Crystal; Space group; Case; Method; Remark; Result; experiment
Ge2BiSb3Te8; Cm; sheet, 2 monolayers; r2SCAN+rVV10; doubtful; ionization energy 4.21 eV; -
WMo3N4; P-6m2; -; LAK; -; DOS within ~0.4 eV of E_F 0.358 states/eV per atom; -
Ga2AlN3; P3m1; (11-20)-oriented surface, 4.7 Å slab; GGA-PBEsol; -; electron affinity (EA) 4.12 eV; -
Hf2S3Se; P3m1; Sb atom occupying a S lattice site (Sb(S)) (site 1 of 3), 1 out of 12; HSE; doubtful: the step to a band edge, which was taken from another method's bands, may not hold here; calculated electronic gap between occupied and empty levels 0.000 eV; -
chalcopyrite silver gallium disulfide; -; (110)-oriented surface, 6.1 Å slab; GGA-PBE; -; ionization energy 6.00 eV; -
zinc silicon diarsenide; R3m; Ga atom occupying a Zn lattice site (Ga(Zn)), dopant: Ga, 25%; r²SCAN; -; DOS within ~0.4 eV of E_F 0.177 states/eV per atom; -
CrB-type scandium monosilicide; -; (001)-oriented surface, 7.3 Å slab; GGA-PBEsol; -; DOS within ~0.2 eV of E_F 0.652 states/eV per atom; -
In2GaAs3; Cc; -; WC; doubtful: it includes the strain energy of another functional's geometry; E_f -0.23 eV/atom; -
YSc2N3; I4/mmm; (110)-oriented surface, 4.6 Å slab; r²SCAN; -; specific surface energy 1.12 J m⁻²; -
sodium metaniobate; R3c; -; MACE-MPA-0 (machine-learned potential); -; average volume per atom 12.6 Å3/atom; volume 11.93 Å³/atom (84 K, diffraction)
AgGaSbCl; R3m; (11-20)-oriented surface, 4.4 Å slab; DFT-LDA; -; ionization energy 5.63 eV; -
BiSbSeTe2; R3m; sheet, 3 layers; PBE0@PBE; -; calculated band gap 0.92 eV; -
In2AlGaSn8P4; P-6m2; -; GGA-PBEsol; -; E_f 0.02 eV/atom; -
Mo4Se5STe2; -; sheet; HSE; doubtful; ionization energy 5.56 eV; -
W2Ta3; Fmmm; neutral W monovacancy (V(W)), periodic cell with 35 atoms; r²SCAN; -; "average nearest-neighbor outward relaxation at the defect site -0.032 Å; largest displacement of a host atom 0.120 Å"; -
zincblende boron monophosphide; -; -; WC; -; calculated direct gap E_g,dir 3.462 eV; BP (F-43m): smallest direct gap 4.25 eV (film, photo- and electroreflectance)
Cu2O; Pn-3m; (111) surface, 5.0 Å film; PET-OMAD-S (machine-learned potential); -; specific surface energy 0.86 J m⁻²; -
Sr3Zn6Sb2As4; C2/m; -; GGA-PBEsol; -; "mass density 5.684 g/cc; avg. NN distance r_NN 2.655 Å; unit cell dimension a 7.426 Å; unit cell dimension b 12.84 Å; c-axis lattice parameter 7.342 Å; conventional unit-cell parameter β 90.72 deg"; -
Mo3ReS8; Pm; sheet, 2 monolayers; PBE+D3(BJ); -; energy of cleavage 0.60 J m⁻²; -
rutile-type calcium dibromide; P42/mnm; (001)-oriented surface, 4.4 Å slab; GGA-PBEsol; -; specific surface energy 0.29 J m⁻²; -
Sn; Cmce; (001) surface, 6.5 Å film; MACE-MPA-0 (machine-learned potential); -; specific surface energy 0.28 J m⁻²; Sn (I41/amd): mean surface energy 0.68 J/m² (solid at melting point)
wurtzite boron nitride; -; (11-20)-oriented surface, 6.4 Å slab; HSE06@PBE; -; ionization energy 7.36 eV; -
alpha-PbO2-type SnO2; Pbcn; -; rSCAN; doubtful: it includes the strain energy of another functional's geometry; E_f -1.90 eV/atom; SnO2 (tetragonal, P42/mnm): formation enthalpy -581 kJ/mol (293 K)
α-trisilicon tetranitride; -; C atom occupying a N lattice site (C(N)) (site 4 of 4), 1 out of 16; r²SCAN; doubtful: it includes the strain energy of another functional's geometry; ΔE_sub 3.87 eV; -